PET-OMat-S (machine-learned potential) run on WNb2VO8 [Pm, no. 6], -1.5% uniaxial strain along [100] (remark: doubtful: it relaxed to a cell whose proportions differ from the given one's by over 8%) finished: strain energy = 0.978 meV per atom, uniaxial stress (tension positive) = -1.681 GPa
DFT-r2SCAN run on HfTaTi2Si4 [Pmm2, no. 25], at 9 GPa finished: mean density of states in a window of roughly ±0.2 eV centred on EF = 0.503 states/eV per atom
PW91+SOC run on Ag2Cu3AuSn2 [Pm, no. 6], +1% biaxial strain in the (001) plane finished: mean density of states in a window of roughly ±0.2 eV centred on EF = 0.272 states/eV per atom
DFT-HSE06 run on GeZnO2 [P3m1, no. 156] finished: theoretical smallest direct gap = 1.634 eV
DFT (LDA) run on ordered Ge0.25Si0.75 [P2/m, no. 10], -2.4% biaxial strain in the (100) plane (remark: without LO-TO splitting) finished: ω_max(Γ) = 512 cm-1 [observed: Ge0.25Si0.75 (diamond-type random alloy, Fd-3m): highest zone-centre phonon = 502 cm⁻¹ (film, 300 K, Raman scattering)]
DFT-PBE run on La4Co12Ge [Im-3m, no. 229] finished: a-axis lattice constant = 8.237 angstrom
PET-OMat-S (machine-learned potential) run on CuBiTeSe [Pmc2_1, no. 26], +3% biaxial strain in the (100) plane finished: volume = 29.9 Å^3/atom
rSCAN run on B4 MgO finished: theoretical smallest direct gap = 4.235 eV [observed: MgO (rock-salt, Fm-3m): band gap = 7.8 eV (approximate)]
DFT (LDA) run on LaScAl2O6 [R32] finished: effective mass of electrons = 2.35 m_0
DFT-PBEsol run on Sr2HfTiO6 [Amm2], started as Cm finished: volume = 13.0 Å^3/atom
DFT-PBE run on BaTe3 [P-42_1m, no. 113] finished: volume = 35.9 Å^3/atom
DFT-PBE run on LiAgB2 [P-6m2, no. 187], at 6 GPa finished: mean density of states in a window of roughly ±0.2 eV centred on EF = 0.146 states/eV per atom
MACE-MPA-0 (machine-learned potential) run on CdZnGe2O6 [R3, no. 146] finished: volume = 11.1 Å^3/atom
PET-OMat-S (machine-learned potential) run on Pb2CoZnS4 [P4/mmm, no. 123] finished: volume = 25.6 Å^3/atom
DFT-PBE run on 2H-WSe2 [P63/mmc], +0.75% biaxial strain in the (0001) plane finished: effective mass of electrons = 0.51 m_0
DFT-PBEsol run on AlYIn2O6 [P3m1], at 9 GPa (remark: doubtful) finished: harmonic mean of the directional hole effective masses = 7.484 m_0
DFT-HSE06 run on Mo3SnS5Se3 [P3m1, no. 156] finished: theoretical band gap = 0.48 eV
DFT-r2SCAN run on Li2SiO3 [Cmc2_1, no. 36] finished: a-axis lattice constant = 9.364 angstrom, b-axis lattice constant = 5.356 angstrom, cell parameter along the c axis = 4.642 angstrom, volumetric mass density = 2.567 g/cm³, avg. NN distance rNN = 1.718 angstrom, minimum distance from O to its nearest neighbors = 1.596 angstrom [observed: a = 9.394, b = 5.404, c = 4.649 Å (298 K, diffraction, on the paper's own axes), density = 2530 kg/m³ (298 K, theoretical density)]
MACE-MPA-0+D3(BJ) (machine-learned potential) run on WMoSe2Te2 [P-6m2, no. 187], +0.5% biaxial strain in the (0001) plane finished: volume = 22.5 Å^3/atom
rev-vdW-DF2 run on WMoSe3Te [P3m1] finished: a-axis lattice constant = 3.361 angstrom, cell parameter along the c axis = 13.29 angstrom, volumetric mass density = 8.229 g/cm³, avg. NN distance rNN = 2.579 angstrom, minimum distance from W to its nearest neighbors = 2.549 angstrom, maximum first-shell W–neighbour separation r_max = 2.720 angstrom
DFT-PBEsol run on Pb2TiSnO6 [Fm-3m, no. 225], -1% uniaxial strain along [110] finished: strain energy = 0.557 meV per atom, uniaxial stress (tension positive) = -1.597 GPa
PBE+D3(BJ) run on Ca4SbI5 [I4/mmm, no. 139] finished: volume = 40.4 Å^3/atom
DFT-PBEsol run on LiSbTe2 [R-3m, no. 166] finished: volumetric mass density = 5.823 g/cm³, avg. NN distance rNN = 2.994 angstrom, a-axis lattice constant = 4.273 angstrom, cell parameter along the c axis = 20.77 angstrom, ⟨d⟩ from the Li site to its 6 NNs = 2.974 angstrom
PBE0 run on B5P3Sb2 [R3m, no. 160] finished: theoretical smallest direct gap = 2.767 eV